DFT results

[DFT-HSE06] BaCaZnSe3 (P1, no. 1), ordered, space group P1, 61% unlike pairs: theoretical E_gap = 2.9 eV
[HSE06+D3] SbAlI6 (C2/m, no. 12): theoretical E_gap = 2.9 eV
[DFT (LDA)] PtSi2 (Pnnm, no. 58): theoretical E_gap = 0.0 eV
[DFT-HSE06] Cu2MnSiSSe3 (Cm, no. 8), in the Cu2CdSiSSe3 lattice: theoretical E_gap = 1.9 eV
[HSEsol] Y4SnPTe2 (Imma, no. 74), ordered, space group C2/m, 46% unlike pairs: theoretical E_gap = 0.0 eV
[HSE06+D3] C3H12GaN (R3m, no. 160), 8 GPa: theoretical E_gap = 6.5 eV
[DFT (LDA)] GeSi5 (P-3m1), -2% uniaxial strain along [0001]: theoretical E_gap = 0.2 eV
[DFT-PBEsol] WHf3S4Se4 (Cm, no. 8), ordered, space group Cm, 33% unlike pairs: theoretical E_gap = 0.0 eV
[HLE16] stannite-type Cu2CdSiTe4, -3% (100) biaxial strain: theoretical E_gap = 1.0 eV
[DFT-r2SCAN] In2Se (Fmm2), at 1.5 GPa: theoretical E_gap = 0.0 eV
[DFT-HSE06] Sc3FeS6 (R-3, no. 148) (remark: doubtful: the run may have ended in a false, metastable or unconverged electronic or spin state): theoretical E_gap = 0.0 eV
[DFT (LDA)] BaSbO3 (Pm-3m, no. 221), 2 GPa: theoretical E_gap = 0.0 eV [lab value: BaSbO3 (breathing-distorted cubic perovskite, Fm-3m) at ambient pressure: smallest direct gap = 2.54 eV (powder, 300 K, diffuse reflectance spectroscopy)]
[r²SCAN+D3(BJ)] V2Ti2S5Se3 (Pm, no. 6): theoretical E_gap = 0.0 eV
[DFT-r2SCAN] CsSnBiBr6 (P-31m, no. 162): theoretical E_gap = 0.2 eV
[DFT (LDA)] BaPdZn3 (Pm-3m), at 6 GPa: theoretical E_gap = 0.0 eV
[BLYP+D3] Sr4SeTe3 (Cmmm, no. 65), uniaxially strained by +2.4% along [100]: theoretical E_gap = 2.1 eV
[DFT (LDA)] Cu2CdGeS2Se2 (C2, no. 5) (remark: doubtful: the gap is so narrow that the bands may be crossed or inverted): theoretical E_gap = 0.0 eV
[MS-B86bl] Ta2Si2CGe3 (Cmm2, no. 35): theoretical E_gap = 0.0 eV
[HSE06+D3] NbSeSH (R3m, no. 160), uniaxial strain ∥ [11-20]: -4.5%, transverse dimensions constant: theoretical E_gap = 2.1 eV
[DFT-r2SCAN] Rh10SiGe5 (Pm): theoretical E_gap = 0.0 eV
[LDA (VWN)] CdSnMg2Te4 (I-4, no. 82): theoretical E_gap = 0.8 eV
[MS-B86bl] C10H20N6NiO8S2 (P-1, no. 2): theoretical E_gap = 1.8 eV
[DFT-HSE06] alpha-Ta2C (P-3m1), +3.38% shear strain between [1-100] and [0001]: theoretical E_gap = 0.0 eV [lab value: unstrained Ta2C (P-3m1): band gap = 0 eV (a metal, no gap)]
[DFT-r2SCAN] monoclinic copper germanium sulfide: theoretical E_gap = 0.4 eV [lab value: band gap = 1.59 eV (exciton photoluminescence)]
[r²SCAN+rVV10] CaMgSb (I4/mmm), -2% uniaxial strain along [001]: theoretical E_gap = 0.0 eV
[PBEsol+DMFT] Ca4Hf3RuO12 (P4/mmm, no. 123): theoretical E_gap = 0.0 eV
[DFT-HSE06] MgSc2N (P63/mmc, no. 194), +3% biaxial strain parallel to (0001), zero out-of-plane strain: theoretical E_gap = 0.0 eV
[DFT-HSE06] La3GeS2 (C2/m, no. 12), C2/m atomic arrangement: theoretical E_gap = 0.0 eV
[r²SCAN+rVV10] W3S2Se4 (P3m1, no. 156), uniaxially strained by +1% along [11-20]: theoretical E_gap = 0.7 eV
[DFT-PBEsol] Ba2CdO3 (Pnma, no. 62): theoretical E_gap = 1.9 eV
[r²SCAN+D3(BJ)] RbLiSe (P4/nmm, no. 129), uniaxially strained by +1.2% along [100]: theoretical E_gap = 3.0 eV
[r²SCAN-L] Pd5Ag (C2/m, no. 12), +1% (001) biaxial strain: theoretical E_gap = 0.0 eV